Ba2SrTi3O9 in Amm2, No. 38, neutral Sr(Ba) defect (site 1 of 2), 30-atom cell, from the pure elements / PET-OMat-S (machine-learned potential) / energy of formation -0.25 eV
rock-salt ZrC in Fm-3m / DFT (PBE) / density of states N(E) averaged over approximately EF ± 0.4 eV 0.155 states/eV per atom
NbWMo2S8 in Pmm2, neutral W-on-Mo antisite (site 2 of 2), 24-atom cell, from the pure elements / PBE+D3(BJ) / energy of formation 0.16 eV
NiCdSn2 in P-3m1, No. 164, (10-10) facet, 7.3 Å film / DFT (PBEsol) / calculated E_gap 0.00 eV
SrCdSbF in P4/nmm, No. 129, (100) facet, 4.4 Å film / RPBE / calculated smallest direct gap 0.807 eV
Li2AgSb in Cmcm, No. 63 / PET-OMat-S (machine-learned potential) / GH 16.33 GPa / E_VRH 41.50 GPa
InGaAl2P4 in Cm, No. 8, (010) facet, 5.9 Å film / HSE06@PBE / calculated E_gap 1.19 eV
Pd2BC2 in I4/mmm, No. 139 / DFT (PBE) / mean atomic volume 11.6 A^3/atom
Ta2WMo3 in Amm2, (010) surface, 9.2 Å film / EAM (force field) / γ_surf 2.20 J/m²
ordered In0.5Al0.5N in R3m, No. 160, (11-20) facet, 10.0 Å film / HSE06@PBE / calculated E_gap 1.82 eV [observed: In0.5Al0.5N (alloy, wurtzite, P63mc): optical gap 2.56 eV (film, sputtered on sapphire, degenerate n-type 10^20-10^21 cm-3, Burstein-Moss shifted)]
Ga3AsSb2 in I-4m2, No. 119, neutral As(Sb) defect, 30-atom cell / DFT (PBEsol) / average outward displacement of the defect's nearest neighbors -0.137 angstrom / maximum atomic displacement in the host lattice 0.150 angstrom
AlInPO5 in P1, No. 1 / DFT (PBEsol) / formation energy -2.30 eV/atom
MgCdZn2S4 in Amm2 / HSE06@PBE / calculated largest gap near EF 2.988 eV / calculated HOMO-LUMO gap 2.988 eV
Ba2AgAuBi2 in P-6m2, No. 187, (11-20) facet, 5.0 Å film / DFT (PBEsol) / ionization potential 3.31 eV
KNa2AsO4 in I-42m, No. 121, (100) facet, 14.3 Å film / DFT (PBEsol) / γ_surf 0.52 J/m²
Na2Au3 in Immm, No. 71, (100) facet, 7.1 Å film / DFT (PBE) / density of states N(E) averaged over approximately EF ± 0.2 eV 0.375 states/eV per atom
Bi4SSeTe4 in C2/m, No. 12 / PET-OMAD-S+D3(BJ) (machine-learned potential) / frequency of the lowest Γ-point optical mode (negative values denote imaginary frequencies) 41.53 cm-1
ordered WGe0.5Si1.5 in Cmmm, No. 65, neutral H(i) defect, 24-atom cell / DFT (PBEsol) / maximum atomic displacement in the host lattice 0.135 angstrom
FePdSi4 in R-3m, No. 166, neutral Vac(Si) defect (7-fold site), 24-atom cell, from the pure elements / AM05 (remark: doubtful: it includes the strain energy of another functional's geometry) / energy of formation 1.67 eV
HfS2 in Pca21 / DFT (PBEsol) / mean atomic volume 19.1 A^3/atom
CsI3 in Pnma, (001) surface, 5.0 Å film / DFT (PBEsol) / ionization potential 6.06 eV
β-InSe in P63/mmc, sheet, 3 layers / r2SCAN+D3(BJ)-ATM+SOC / calculated smallest direct gap 1.284 eV [observed: bulk InSe (P63/mmc): band gap 1.27 eV (300 K, optical absorption)]
CdSnSb2 in R3m, No. 160 / PET-OMAD-S (machine-learned potential) / mean atomic volume 34.3 A^3/atom
VGeSn in Fdd2 / DFT (r2SCAN) / density of states N(E) averaged over approximately EF ± 0.2 eV 0.290 states/eV per atom / spin polarization near the Fermi level -6.17 % / largest single-site spin moment (m_max) 1.060 μ_B